Simulation summary

compound	space group	system	theory	V/N [A^3/atom]	measured
Mg6SSe2Te3	Pm	-2.4% biaxial strain in the (100) plane	PET-OMAD-S (machine-learned potential)	28	-
Zn2InHgAl2	P4mm	-	DFT (r2SCAN)	19	-
KAg2PS4	I-42m	-	SevenNet-l3i5 (machine-learned potential)	24	volume = 22.56 Å³/atom (diffraction)
HP1-SiS2	-	-	r2SCAN+D3(BJ)	23	SiS2 (I-42d): volume = 21.34 Å³/atom (diffraction)
alpha-ZnP2	P4_32_12	under biaxial strain of +1% in the (001) plane	PET-OMat-S (machine-learned potential)	20	unstrained ZnP2 (P41212): volume = 19.99 Å³/atom (diffraction)
SrAg2AlGe	C2	-	r2SCAN+rVV10	21	-
TaNbCo3Cu	R3m	+1.5% biaxial strain in the (0001) plane	r2SCAN+SOC	13	-
orthorhombic WP2	-	under biaxial strain of +1% in the (001) plane	r2SCAN+SOC	15	unstrained WP2 (Cmc21): volume = 14.64 Å³/atom (diffraction)
TlGaCl2F4	C2/m	-	DFT (PBEsol)	17	-
SiC	P4_2/mnm	under biaxial strain of -1.6% in the (001) plane	EDIP (force field)	11	unstrained SiC (51-layer polytype, R3m): volume = 10.34 Å³/atom (diffraction)
YHf2N3	P-3m1	-1% uniaxial strain along [0001]	r2SCAN+D3(BJ)-ATM	12	-
Ti2IrSi2	Immm	-	PET-OMat-S (machine-learned potential)	15	-
TaMo3Se7Te	P3m1	at 4.5 GPa	r2SCAN+D3(BJ)	20	-
MgCdZnO3	P3m1	under biaxial strain of -0.5% in the (0001) plane	DFT (PBEsol)	13	-
Ti3CoIr2Al6	Cmmm	-	PET-OMat-S (machine-learned potential)	15	-
WCuSe2	P6_3mc	-	DFT (r2SCAN)	18	-
Hf3S4Se2	P3m1	-	rVV10	24	-
In2Sn	P6_3/mmc	-	DFT (PBEsol)	26	-
Cd3PBrI2	Pm	-1.5% uniaxial deformation along [010]	DFT (r2SCAN)	35	-
Ba2AuP	Fm-3m	under biaxial strain of -0.75% in the (111) plane	DFT (PBEsol)	29	-
RbMgBi	P4/nmm	-1.5% biaxial strain in the (110) plane	TPSS	36	-
Ga3AlP3Sb	Amm2	-	WC	22	-
Ca3Hg2Ga	P4/mmm	-	DFT (LDA)	24	-
Nb2Ta3	C2/m	-	PET-OMat-S (machine-learned potential)	18	-
MgHg4S4Se	R3m	-1.6% biaxial strain in the (0001) plane	HISS	25	-
HfSn2GeO8	Cmmm	-	DFT (LDA)	11	-
Ga4N3As	P3m1	-	DFT (r2SCAN)	14	-
WH	P63/mmc	-4.5% biaxial strain in the (0001) plane	hybrid DFT (HSE06)	8	-
Ti2RhPtGa2	P-6m2	under biaxial strain of +1.6% in the (0001) plane	BLYP	16	-
Sr2RuH6	Fm-3m	+1% biaxial strain in the (001) plane	PET-MAD-S 1.6+D3(BJ) (machine-learned potential)	12	unstrained Sr2RuH6 (Fm-3m): volume = 12.19 Å³/atom (diffraction)
MgSiF6	Fm-3m	-	DFT (LDA)	12	-
InSb-IV	Cmcm	-1.2% uniaxial deformation along [001]	DFT (PBEsol)	27	unstrained InSb (F-43m): volume = 34.12 Å³/atom (diffraction)